{"formula": "Al₅InAs₆", "sg": "C2, No. 5", "xc": "EV93", "theoretical smallest direct gap [eV]": 1.952}
{"formula": "wurtzite MgS(112̄0) surface", "case": "10.1 Å thick film", "xc": "HSE06", "theoretical smallest direct gap [eV]": 4.513}
{"formula": "VLiSe₂(112̄0) surface", "sg": "R3m, No. 160", "case": "13.4 Å thick film", "xc": "r2SCAN", "theoretical smallest direct gap [eV]": 0.435}
{"formula": "NaAsS₂(100) surface", "sg": "C2/c, No. 15", "case": "13.2 Å thick film", "observed": "bulk NaAsS2 (P21/c): band gap = 2.23 eV", "xc": "PBEsol+D3(BJ)", "theoretical smallest direct gap [eV]": 1.588}
{"formula": "BaScIrO6", "sg": "P312", "case": "(11-20) surface, 5.3 Å film", "xc": "r2SCAN", "theoretical smallest direct gap [eV]": 1.052}
{"formula": "HfGa₂CdO₆(112̄0) surface", "sg": "P3̄m1, No. 164", "case": "3.4 Å thick film", "xc": "HSE06", "theoretical smallest direct gap [eV]": 4.144}
{"formula": "Sn₂TeS₆", "sg": "P3̄1m, No. 162", "case": "freestanding sheet, thickness of 4 layers", "xc": "rev-vdW-DF2", "theoretical smallest direct gap [eV]": 1.482}
{"formula": "PtSe2", "sg": "R-3m", "xc": "HSE06", "theoretical smallest direct gap [eV]": 1.096}
{"formula": "BaSnO3", "sg": "R-3", "case": "(11-20) surface, 8.5 Å film", "observed": "bulk BaSnO3 (cubic perovskite, Pm-3m): smallest direct gap = 3.57 eV (single crystal, 300 K, STEM-EELS)", "xc": "PBEsol", "theoretical smallest direct gap [eV]": 2.365}
{"formula": "Al₂InNAs₂(112̄0) surface", "sg": "P3m1, No. 156", "case": "5.8 Å thick film", "xc": "N12-SX", "theoretical smallest direct gap [eV]": 1.445}
{"formula": "beta-Ca₃N₂(101̄0) surface", "case": "5.3 Å thick film", "observed": "bulk Ca3N2 (α, anti-bixbyite, Ia-3): band gap = 1.55 eV", "xc": "r2SCAN", "remark": "doubtful: the gap is so narrow that the bands may be crossed or inverted", "theoretical smallest direct gap [eV]": 0.125}
{"formula": "BaO₃(010) surface", "sg": "Aea2, No. 41", "case": "7.1 Å thick film", "xc": "optB88-vdW", "theoretical smallest direct gap [eV]": 2.320}
{"formula": "HgK₂GeSe₄(100) surface", "sg": "I4̄2m, No. 121", "case": "11.9 Å thick film", "xc": "HSE06", "theoretical smallest direct gap [eV]": 2.668}
{"formula": "Sn₂PbSe₂Te(112̄0) surface", "sg": "P3m1, No. 156", "case": "8.6 Å thick film", "xc": "HSE06", "theoretical smallest direct gap [eV]": 1.517}
{"formula": "ZrHf₂S₄Se₂", "sg": "C2, No. 5", "xc": "r2SCAN", "theoretical smallest direct gap [eV]": 1.712}
{"formula": "AlGa₂BAs₄(112̄0) surface", "sg": "R3m, No. 160", "case": "9.6 Å thick film", "xc": "sX-LDA", "theoretical smallest direct gap [eV]": 1.210}
{"formula": "GaIn₂P₂Sb(010) surface", "sg": "Cm, No. 8", "case": "6.3 Å thick film", "xc": "GW (G0W0@PBEsol)", "theoretical smallest direct gap [eV]": 1.671}
{"formula": "orthorhombic perovskite InBiO₃(100) surface", "sg": "Pna2₁, No. 33", "case": "6.0 Å thick film", "xc": "HSEsol", "theoretical smallest direct gap [eV]": 3.749}
{"formula": "Bi₂BaO₆", "sg": "Fddd, No. 70", "observed": "Bi2BaO6 (P-31m): optical gap = 2.6 eV (diffuse reflectance)", "xc": "HSE06", "theoretical smallest direct gap [eV]": 2.610}
{"formula": "Au₂MgF₈", "sg": "C2/m, No. 12", "case": "freestanding sheet, thickness of 2 layers", "xc": "HSE06+D3", "theoretical smallest direct gap [eV]": 4.068}
{"formula": "MgCa₅S₆(010) surface", "sg": "C2/m, No. 12", "case": "17.7 Å thick film", "xc": "LDA", "theoretical smallest direct gap [eV]": 2.138}
{"formula": "Ti₂HfMg₃N₆", "sg": "C2/m, No. 12", "xc": "r2SCAN+SOC", "theoretical smallest direct gap [eV]": 1.678}
{"formula": "HgMgSe₂(110) surface", "sg": "I4̄2d, No. 122", "case": "6.4 Å thick film", "xc": "HSE06", "theoretical smallest direct gap [eV]": 2.425}
{"formula": "Cd₅SSe₄(100) surface", "sg": "I4̄m2, No. 119", "case": "6.4 Å thick film", "xc": "HISS", "theoretical smallest direct gap [eV]": 2.708}